Simulation summary

r²SCAN linear response, Monte Carlo predicts that MgVICl₃ (space group P2/m, No. 10) has a Néel temperature by linear response of 256 K.
r²SCAN linear response, Monte Carlo predicts that BaCrO₃ (space group I4/mcm, No. 140) has a Néel temperature by linear response of 210 K.
r²SCAN linear response, Monte Carlo predicts that Rb₂NiCoCl₆ (space group P4/mmm, No. 123) has a Néel temperature by linear response of 357 K.
r²SCAN linear response, Monte Carlo predicts that Ruddlesden–Popper Sr₃Co₂O₅Cl₂ has a Néel temperature by linear response of 593 K.
r²SCAN linear response, Monte Carlo gives LaBi₃Fe₄O₁₂ (space group Pm, No. 6) (transition: Néel) a Néel temperature by linear response of 610 K.
r²SCAN linear response, Monte Carlo predicts that Ba3FeSbO7 (space group I4mm) has a Néel temperature by linear response of 295 K.
r²SCAN linear response, Monte Carlo predicts that Rb₂NiPdF₆ (space group P4/mmm, No. 123) has a Néel temperature by linear response of 506 K.
r²SCAN linear response, Monte Carlo gives KAgNi2F6 (space group P4/mmm) a Néel temperature by linear response of 300 K.
r²SCAN linear response, Monte Carlo gives BaMnZnAs₂ (space group I-4m2, No. 119) a Néel temperature by linear response of 264 K.
r²SCAN linear response, Monte Carlo predicts that CaTcO₃ (space group Pm-3m, No. 221) has a Néel temperature by linear response of 918 K. Experimentally, CaTcO3 (Pnma) has a Néel temperature of 800 K (roughly, by neutron diffraction).
r²SCAN linear response, Monte Carlo gives KCoO₂ (space group I-42d, No. 122) a Néel temperature by linear response of 535 K.
r²SCAN linear response, Monte Carlo gives orthorhombic La2CoO4 (space group Cmce) a Néel temperature by linear response of 165 K. Experiment gives it a Néel temperature of 275 K.
r²SCAN linear response, Monte Carlo predicts that KNiCoF₆ (space group P2/m, No. 10) has a Néel temperature by linear response of 360 K.
r²SCAN linear response, Monte Carlo predicts that CsTcO(OH)F₂ (space group Pnma, No. 62) (transition: Néel) has a Néel temperature by linear response of 272 K.
r²SCAN linear response, Monte Carlo gives Sr3Fe2O5Br2 (space group I4/mmm) a Néel temperature by linear response of 556 K. In experiments on it, the Néel temperature is 540 K (roughly, from the magnetic susceptibility, on a polycrystal).
r²SCAN linear response, Monte Carlo predicts that LiFeS₂ (space group I-42d, No. 122) has a Néel temperature by linear response of 985 K.
r²SCAN linear response, Monte Carlo gives CsMnHfAsS₂ (space group Cmcm, No. 63) (transition: Néel) a Néel temperature by linear response of 375 K.
r²SCAN linear response, Monte Carlo predicts that orthorhombic NaMnO₂ has a Néel temperature by linear response of 159 K. In the lab, NaMnO2 (α) shows a Néel temperature of 45 K (neutron powder diffraction).
r²SCAN linear response, Monte Carlo predicts that MgNiTc₂O₆ (space group R32, No. 155) (transition: Néel) has a Néel temperature by linear response of 449 K.
r²SCAN linear response, Monte Carlo predicts that CsReCl₄ (space group C2/c, No. 15) (transition: Néel) has a Néel temperature by linear response of 219 K.
r²SCAN linear response, Monte Carlo gives K₃Ni₂Cl₂F₅ (space group I4/mmm, No. 139) a Néel temperature by linear response of 160 K.
r²SCAN linear response, Monte Carlo gives PdF₂ (space group I4₁/amd, No. 141) a Néel temperature by linear response of 242 K. When PdF2 (Pa-3) is measured, the Néel temperature is 180 K (roughly, on a precipitate).
r²SCAN linear response, Monte Carlo predicts that CsFeO₂ (space group Ima2, No. 46) (transition: Néel) has a Néel temperature by linear response of 1056 K.
r²SCAN linear response, Monte Carlo predicts that RbCoF₄ (space group P2₁/c, No. 14) (transition: Néel) has a Néel temperature by linear response of 210 K.
r²SCAN linear response, Monte Carlo gives Cs₂MnBr₅ (space group P4/mmm, No. 123) (transition: Néel) a Néel temperature by linear response of 71 K.
r²SCAN linear response, Monte Carlo predicts that MgV₂Te₂Se (space group Ama2, No. 40) has a Néel temperature by linear response of 303 K.
r²SCAN linear response, Monte Carlo gives Tl2NiPdF6 (space group P4/mmm) a Néel temperature by linear response of 536 K.
r²SCAN linear response, Monte Carlo predicts that Ni₃Se₂S (space group P6₃/mmc, No. 194) has a Néel temperature by linear response of 626 K.
r²SCAN linear response, Monte Carlo gives MoF3 (space group Pm-3m) a Néel temperature by linear response of 410 K. In the lab, MoF3 (R-3c) shows a Néel temperature of 185 K (NMR).
r²SCAN linear response, Monte Carlo predicts that SrLaFeO₄ (space group I4mm, No. 107) has a Néel temperature by linear response of 379 K. Experiment gives SrLaFeO4 (K2NiF4 type, I4/mmm) a Néel temperature of 380 K.
r²SCAN linear response, Monte Carlo gives BaReO₃ (space group Pm-3m, No. 221) a Néel temperature by linear response of 1118 K.
PBE+U linear response, Monte Carlo gives bunsenite (NiO) (transition: Néel) a Néel temperature by linear response of 318 K. In experiments on it, the Néel temperature is 530 K (NaCl type).